Crystal  Space group  Case  Theory  Remark  Result  experiment
B1 lanthanum monosulfide  -  -  DFT-PBEsol  -  cell volume per atom 24.4 A^3/atom  volume 24.24 Å³/atom (diffraction)
Zr2AgCuSi4  P-4m2  uniaxial strain ε = -0.5% along [110]  DFT-PBEsol  -  a-axis length 3.708 Å; lattice constant c 9.188 Å; ρ 6.128 g/cm³; mean NN distance 2.603 Å; shortest Si–neighbor distance in the first coordination shell 2.537 Å; longest center-to-vertex distance in the Si coordination polyhedron 2.801 Å  -
LaScNb2O8  C2  -  DFT-PBE  doubtful: it includes the strain energy of another functional's geometry  heat of formation -3.00 eV per atom  -
ordered Mg0.75Cd0.125Zn0.125O  P2/m  under biaxial strain of +1.5% in the (010) plane  PET-MAD-S 1.6 (machine-learned potential)  -  elastic strain energy 4.848 meV atom⁻¹; mean in-plane stress σ∥ (positive = tensile) 5.087 GPa  -
PtNi3Al4  P4/mmm  +3.6% shear strain between [001] and [110]  LDA (VWN)  -  electronic density of states near the Fermi level (within about 0.2 eV) 0.404 states/eV per atom  -
ordered Mg0.5Zn0.5O  R3m  -  PET-OMAD-S (machine-learned potential)  -  compression modulus 129 GPa  -
Al3PAs2  P3m1  -2.4% biaxial strain in the (0001) plane  PBE+D3(BJ)  -  cell volume per atom 21.2 A^3/atom  -
WMo2ReS8  Pmm2  -1.5% uniaxial strain along [001]  PBE+D3(BJ)  -  longest center-to-vertex distance in the S coordination polyhedron 2.424 Å; avg. transverse strain εT 0.272 %  -
WNbGe2Si2  Amm2  -  PET-OMAD-S (machine-learned potential)  -  compression modulus 175 GPa  -
Hf4S7Se  P3m1  -0.75% biaxial strain in the (0001) plane  PBE+D3(BJ)  -  relative change in the (0001) interplanar spacing 0.287 %  -
ZrSSe  C2/m  -  r2SCAN+rVV10  doubtful  conduction-band effective mass 0.55 m_0  -
Sn4GeSi3  Pmm2  -1.2% biaxial strain in the (010) plane  GFN1-xTB (tight binding)  -  elastic strain energy 2.409 meV atom⁻¹; mean in-plane stress σ∥ (positive = tensile) -1.166 GPa  -